formula	space group	theory	remark	formation energy per atom [eV atom⁻¹]	measured
rhombohedral Ag1 Co2 Sn4	No. 166	LDA	doubtful: it includes the strain energy of another functional's geometry	-0.01	-
GeS$_2$-II	-	BLYP	-	-0.29	GeS2 (P21/c): formation enthalpy = -125 kJ/mol, or -0.431 eV per atom (at 298 K, by fluorine bomb calorimetry)
CsRbTlSb	Imm2	MS-B86bl	doubtful: it includes the strain energy of another functional's geometry	-0.29	-
Hf$_2$CSe MAX phase	-	r2SCAN	-	-1.34	-
tetragonal Cu2 Ni1 Zn3	No. 123	PET-OMat-S (machine-learned potential)	-	-0.14	-
IrCo2Al4	Cmmm	OFR2	-	-0.63	-
rhombohedral H12 Pb1 Sn1 Sr2	No. 148	LDA	doubtful: it includes the strain energy of another functional's geometry	-0.06	-
trigonal Ni6 Sc2 Si1	No. 164	LDA	doubtful: it includes the strain energy of another functional's geometry	-0.57	-
hexagonal Cr1 P1 Ta1	No. 189	r2SCAN	-	-0.64	-
cubic In1 Ir4 Se8	No. 216	PET-MAD-S 1.6 (machine-learned potential)	-	-0.42	-
monoclinic Ge2 Sb2 Se1 Te4	No. 8	r2SCAN	-	-0.06	-
monoclinic Au1 Ba1 Bi1 Pt1 Sb1	No. 11	r2SCAN+SOC	doubtful: it includes the strain energy of another functional's geometry	-0.72	-
CsLi3Ta3NbS12	R-3	HSE06	-	-1.01	-
monoclinic Ge4 S1 Se3 Sn4 Te4	No. 6	PBEsol	-	-0.26	-
TiW6	R-3	PET-OMAD-S (machine-learned potential)	-	-0.05	-
orthorhombic Ca1 Ni1 Si2	No. 63	HSE06	doubtful: it includes the strain energy of another functional's geometry	-0.57	-
rhombohedral N2 V3	No. 167	OFR2	doubtful: it includes the strain energy of another functional's geometry	-1.21	-
Pd9Sn2Pb	P-3m1	r2SCAN	-	-0.44	-
ScInN2	Pmma	PBEsol	-	-0.92	-
cubic Cu4 Rh1 Ta1	No. 216	r2SCAN+SOC	doubtful: it includes the strain energy of another functional's geometry	-0.15	-
tetragonal As2 Ga1 Pd7	No. 139	r2SCAN+SOC	doubtful: it includes the strain energy of another functional's geometry	-0.44	-
Cu2VS4	P-42m	rVV10	-	-0.60	-
tetragonal C1 S3 Sc4	No. 139	r2SCAN+rVV10	-	-1.90	-
orthorhombic ordered Hf$_{0.5}$Ti$_{1.5}$Pt$_3$	No. 38	MACE-MPA-0 (machine-learned potential)	-	-0.96	-